Calculated properties

SrHfRu2Si2 (P4mm) by GGA-PBE -> unit cell dimension a 4.153 Å, cell parameter along the c axis 7.148 Å
TiO2 (Pnma, #62) by GGA-PBEsol -> unit cell dimension a 5.911 Å, lattice parameter b 3.718 Å, cell parameter along the c axis 9.033 Å, crystallographic density Dx 2.672 g cm⁻³, average nearest-neighbor distance ⟨dNN⟩ 1.825 Å, min. internuclear distance 1.770 Å [measured: TiO2 (rutile, P42/mnm): density 4.26 g/cm³ (specific gravity)]
Y2Te5 (P2_1/m, #11) by PBE+D3(BJ) -> unit cell dimension a 4.330 Å, lattice parameter b 4.314 Å, cell parameter along the c axis 21.56 Å
ordered AlP0.5As0.5 (Cm, #8) by GGA-PBEsol -> unit cell dimension a 20.45 Å, lattice parameter b 3.942 Å, cell parameter along the c axis 6.821 Å
InAl2N2As (I-4m2, #119) by LDA -> unit cell dimension a 3.469 Å, cell parameter along the c axis 15.18 Å
ScAg2Al (Fm-3m, #225) by GGA-PBEsol -> unit cell dimension a 6.510 Å, crystallographic density Dx 6.927 g cm⁻³, average nearest-neighbor distance ⟨dNN⟩ 2.819 Å, min. internuclear distance 2.819 Å [measured: a = 6.564 Å (diffraction)]
LiNbO3-type ZnTiO3 (R3c, #161) by GGA-PBE -> unit cell dimension a 5.140 Å, cell parameter along the c axis 13.94 Å, crystallographic density Dx 5.035 g cm⁻³, average nearest-neighbor distance ⟨dNN⟩ 1.903 Å, min. internuclear distance 1.868 Å [measured: a = 5.095, c = 13.718 Å (LiNbO3 type); ZnTiO3 (R-3): density 5.16 g/cm³]
Fe3Pt2Pd3Ni4 (P2/m, #10) by GGA-PBEsol -> unit cell dimension a 5.267 Å, lattice parameter b 3.660 Å, cell parameter along the c axis 8.297 Å, β (conventional cell) 107.8 °
Sc2YGaN4 (Pmmm, #47), Si_{N} defect (next to 2 Ga, 2 Sc and 2 Y), 1-in-16 replacement by GGA-PBEsol -> unit cell dimension a 3.282 Å, lattice parameter b 4.727 Å, cell parameter along the c axis 6.267 Å, average of the 6 shortest interatomic distances from the doping site 2.500 Å, atomic volume change ΔΩ/Ω0 4.801 %
La3YO6 (P3m1, #156) by GGA-PBEsol -> unit cell dimension a 3.848 Å, cell parameter along the c axis 11.95 Å
In7As2Sb5 (R3m, #160) by GGA-PBE -> unit cell dimension a 4.606 Å, cell parameter along the c axis 78.93 Å
CoAgAl2 (P4/mmm) by GGA-PBEsol -> unit cell dimension a 2.850 Å, cell parameter along the c axis 6.705 Å